Simulation summary

We ran r2SCAN meta-GGA on AcGe3 (space group I4/mmm) and found that its volume is 23.4 Å³ per atom.
We ran r2SCAN+U on KCoP2O7 (space group P21/c) and found that its volume is 13.0 Å³ per atom.
When chalcopyrite BeGeP2 is calculated with r2SCAN+rVV10, the formation energy is -0.34 eV per atom.
We ran r2SCAN meta-GGA on the (101) surface of Pt3Ge (space group I4/mcm, tetragonal) and found that its surface energy is 0.37 J/m².
When Nb4VGe3 (space group I4/mcm, tetragonal) is calculated with r2SCAN meta-GGA, the magnetic moment is 0.00 μB per atom.
We ran r2SCAN meta-GGA on Np4Te5 (space group I4/m, tetragonal) and found that its volume is 35.0 Å³ per atom.
Experimentally, Eu2Te4O11 (C2/c) has a volume of 14.77 Å³/atom (diffraction). We ran r2SCAN meta-GGA on Eu2Te4O11 (space group C2/c, monoclinic) and found that its volume is 15.1 Å³ per atom.
We ran r2SCAN meta-GGA on interstitial H in PmB6 (space group Pm-3m) (remark: 4f moments left out) and found that its binding energy of one added H atom is -1.51 eV, its volume that one added H atom takes up is 3.4 Å³ and its change of the cell's net moment with one H atom added is 0.00 μB.
We ran r2SCAN meta-GGA on Nb6IrSn (space group Pm-3, cubic) (element: Ir) and found that its surface energy of the lowest termination of the easiest face is 1.52 J/m², its work function of the lowest termination of the easiest face is 4.29 eV and its share of Ir in the easiest face as seen from above is 0.00 %.
We ran r2SCAN meta-GGA on SrLaSc3RuSn2 (space group Pnma, orthorhombic) and found that its density is 5.36 g/cm³, its energy above competing phases is 201 meV/atom, its cohesive energy is 4.36 eV/atom and its states at Fermi level is 0.76 per eV per atom.
When Hf8Si8PS7 (space group P4mm, tetragonal) is calculated with r2SCAN meta-GGA, the density is 7.93 g/cm³, the energy above competing phases is 4 meV/atom, the cohesive energy is 5.90 eV/atom and the states at Fermi level is 0.16 per eV per atom.
When the hydrogen interstitial in Mg11Zn4CrS16 (space group I4/mmm, tetragonal) is calculated with r2SCAN meta-GGA, the binding energy of one added H atom is -1.04 eV, the volume that one added H atom takes up is 15.2 Å³ and the change of the cell's net moment with one H atom added is -0.44 μB.
When CaPoO3 (space group Pnma, orthorhombic) is calculated with HSE06 hybrid DFT, the calculated least direct gap is 4.53 eV.
We ran r2SCAN+rVV10 on ordered Ge0.75Si0.25Nb2Te4 (space group P-1, triclinic) and found that its calculated band gap is 0.05 eV.
We ran r2SCAN meta-GGA on the (110) surface of RhAlGe (space group F-43m, cubic) and found that its work function is 4.64 eV.
We ran r2SCAN+rVV10 on LiHgI3 (space group I-4, tetragonal) and found that its bulk modulus is 15 GPa.
We ran r2SCAN meta-GGA on the (001) surface of Tm2Rh3Ge5 (space group C2/c, monoclinic) and found that its surface energy is 1.04 J/m².
When CuAl2O3(OH) (space group P2_1/c, monoclinic) is calculated with r2SCAN+D4, the density is 4.32 g/cm³ and the energy above competing phases is 16 meV/atom.
When SrTaSbO6 (space group P312, trigonal) is calculated with HSE06 hybrid DFT, the volume is 14.6 Å³ per atom.
When Ag7NiAl7SiTe16 (space group P2) is calculated with HSEsol, the largest atomic moment is 0.92 μB and the magnetisation is 0.01 T.
We ran r2SCAN meta-GGA on the (0001) surface of Hf3Cd4B4 (space group R-3m, rhombohedral) (remark: on (0001), next to Cd) and found that its barrier to splitting gaseous H2 in r2SCAN is 1.51 eV, its transition-state energy for splitting H2 in r2SCAN is 1.51 eV and its energy of H2's fragments side by side in r2SCAN is 0.74 eV.
We ran r2SCAN+rVV10 on the (001) surface of Mg5Bi2Te2 (space group P-4m2, tetragonal) and found that its surface energy is 0.56 J/m².
We ran r2SCAN meta-GGA on Nd2Fe9Al8 (space group R-3m, rhombohedral) and found that its volume is 15.0 Å³ per atom.
When Ba5In3HfTa3O18 (space group P-1, triclinic) is calculated with r2SCAN meta-GGA, the bulk modulus is 165 GPa.